Simulation summary

When Cu2Sb (P4/nmm) is measured, the volume is 16.28 Å³/atom (diffraction).
Task: estimate the DFT (PBE) result for cuprostibite (dicopper antimonide).
Answer: volume 16.7 Å³/atom

Task: estimate the rev-vdW-DF2 result for Sb3GaSeS3Te2 in Cm, no. 8.
Answer: volume 26.6 Å³/atom

Task: estimate the PET-MAD-S 1.6 (machine-learned potential) result for ordered Hf0.5Ti0.5N in C2/m, no. 12.
Answer: volume 10.7 Å³/atom

Q: What does PET-OMat-S (machine-learned potential) give for Ta3Pb in Pm-3n?
A: The volume is 19.4 Å³/atom.

Task: estimate the DFT (PBE) result for ordered Al0.25Ga0.75Sb in P-43m, no. 215.
Answer: volume 30.0 Å³/atom

Q: What does rev-vdW-DF2 give for SnGeSb4S3Te5 in Pm?
A: The volume is 29.0 Å³/atom.

Q: What does DFT (PBEsol) give for ordered Ga0.5Al0.5N in P3m1, no. 156?
A: The volume is 10.9 Å³/atom.

Q: What does DFT (PBEsol) give for B4Sb3As in P-43m, no. 215?
A: The volume is 17.1 Å³/atom.

Task: estimate the r2SCAN+D3(BJ) result for Hf4N3 in I4/mmm, no. 139.
Answer: volume 13.1 Å³/atom

Task: estimate the MACE-MPA-0 (machine-learned potential) result for BAlPSb in R3m, no. 160.
Answer: volume 20.0 Å³/atom

Task: estimate the SevenNet-l3i5 (machine-learned potential) result for MgSnZn4O6 in Cm.
Answer: volume 13.4 Å³/atom

Q: What does DFT (PBEsol) give for HfZrN in Cmmm, no. 65?
A: The volume is 15.4 Å³/atom.

Q: What does CHGNet 0.3.0 (machine-learned potential) give for YAgSb2 in P4/nmm?
A: The volume is 25.1 Å³/atom.

Experimentally, BaZnO2 (P3121) has a volume of 16.84 Å³/atom (diffraction).
Task: estimate the PET-OMat-S (machine-learned potential) result for barium zinc oxide (BaZnO2) in P3121, no. 152.
Answer: volume 17.6 Å³/atom

Task: estimate the CHGNet 0.3.0 (machine-learned potential) result for ZrTi2C3 in P-3m1, no. 164.
Answer: volume 11.1 Å³/atom

Experiment gives ScN (Fm-3m) a volume of 11.39 Å³/atom (diffraction).
Q: What does PET-OMat-S (machine-learned potential) give for B1 scandium(III) nitride?
A: The volume is 11.5 Å³/atom.

In experiments on K (Im-3m), the volume is 72.23 Å³/atom (78 K, diffraction).
Q: What does optB88-vdW give for body-centered cubic elemental potassium?
A: The volume is 61.8 Å³/atom.

Task: estimate the EAM (force field) result for W3Ag in Cmmm.
Answer: volume 16.6 Å³/atom

Task: estimate the WC result for CdAs2 in I4122.
Answer: volume 24.6 Å³/atom

Task: estimate the EAM (force field) result for MoSi2-type AlAu2.
Answer: volume 17.4 Å³/atom

In the lab, LaAs (Fm-3m) shows a volume of 29.09 Å³/atom (diffraction).
Q: What does DFT (PBE) give for B1 lanthanum monoarsenide?
A: The volume is 29.7 Å³/atom.

Experimentally, CdTeMoO6 (P-421m) has a volume of 14.07 Å³/atom (293 K, diffraction).
Task: estimate the PBE+D3(BJ) result for CdTeMoO6 in P-421m, no. 113.
Answer: volume 14.2 Å³/atom

Task: estimate the MACE-MPA-0+D3(BJ) (machine-learned potential) result for PbCdTe2 in R3m, no. 160 (remark: doubtful: it relaxed to a cell whose proportions differ from the given one's by over 8%).
Answer: volume 36.8 Å³/atom

Task: estimate the DFT (PBEsol) result for La8O4SeS7 in Pm.
Answer: volume 22.3 Å³/atom

Task: estimate the MACE-MPA-0 (machine-learned potential) result for ordered Zr6CoAl0.5In0.5Sb in P-6, no. 174.
Answer: volume 21.0 Å³/atom

Q: What does PET-MAD-S 1.6 (machine-learned potential) give for Ag3CuI4 in P-43m?
A: The volume is 33.2 Å³/atom.

Task: estimate the DFT-LDA result for zinc-blende Si0.5Ge0.5 in F-43m, no. 216.
Answer: volume 20.6 Å³/atom

Q: What does SCAN give for Sn3Ge5 in Cm?
A: The volume is 27.4 Å³/atom.

In experiments on MgGeO3 (C2/c), the volume is 10.88 Å³/atom (293 K, diffraction).
Q: What does MACE-MPA-0 (machine-learned potential) give for magnesium metagermanate (MgGeO3) in C2/m, no. 12?
A: The volume is 11.0 Å³/atom.

Experimentally, NbN (P63/mmc) has a volume of 10.55 Å³/atom (diffraction).
Q: What does DFT (PBE) give for delta′-niobium(III) nitride?
A: The volume is 10.7 Å³/atom.

Task: estimate the MACE-MPA-0 (machine-learned potential) result for ordered SnZr0.5Ti0.5O3 in I4mm, no. 107 (remark: doubtful: it relaxed to a cell whose proportions differ from the given one's by over 8%).
Answer: volume 15.2 Å³/atom

Task: estimate the MACE-MPA-0 (machine-learned potential) result for ordered LuAl0.5Ga0.5O3 in R3, no. 146.
Answer: volume 11.0 Å³/atom